First-principles data

ωB97X run on Ag2CuPO4 (#1), +1.6% uniaxial strain parallel to [001] finished: calculated Eg^dir = 7.258 eV
QSGW run on GaBN2 (#187) finished: calculated Eg^dir = 4.205 eV
r2SCAN+D3(BJ) run on N2S3O (Cc) finished: calculated Eg^dir = 2.448 eV
AM05 run on AgSbF4 (#31) finished: calculated Eg^dir = 2.433 eV
r2SCAN0 run on CAuClSe (#63), (010) biaxial strain, ε = -0.5% finished: calculated Eg^dir = 3.910 eV
BEEF-vdW run on r-BN (R3m), at 6 GPa finished: calculated Eg^dir = 4.897 eV; vs observed: BN (hexagonal (h-BN), P63/mmc): smallest direct gap 6.45 eV (film, doped, 300 K, photocurrent excitation spectroscopy)
HISS run on ordered W0.5Mo0.5S1.5Se0.5, two-dimensional crystal, uniaxially strained in-plane by +1%, normal to a shortest lattice vector finished: calculated Eg^dir = 2.175 eV, mh* (harmonic average over directions) = 0.393 m₀, strain energy per atom = 1.341 meV per atom, 2D uniaxial stress σ (positive in tension) = 1.461 N/m
HISS run on C7H9NO2Se (P1), on the lattice of C7H9NO2S finished: calculated Eg^dir = 5.492 eV
r2SCAN+rVV10 run on PbSnSe2 (#38), +2% uniaxial strain parallel to [010] finished: calculated Eg^dir = 0.817 eV
HSE06 hybrid DFT run on Rb3KCu2As2 (Pm), on the lattice of Rb3KCu2P2 finished: calculated Eg^dir = 1.895 eV
HSE06 hybrid DFT run on beta-MgMoO4 (C2/m) finished: calculated Eg^dir = 5.402 eV; vs observed: optical gap 4.97 eV (the energy at which the edge's Urbach tails converge, from 100 to 500 K, by optical absorption, on a single crystal)
HSE06 hybrid DFT run on RbMg4P3 (#166) finished: calculated Eg^dir = 2.106 eV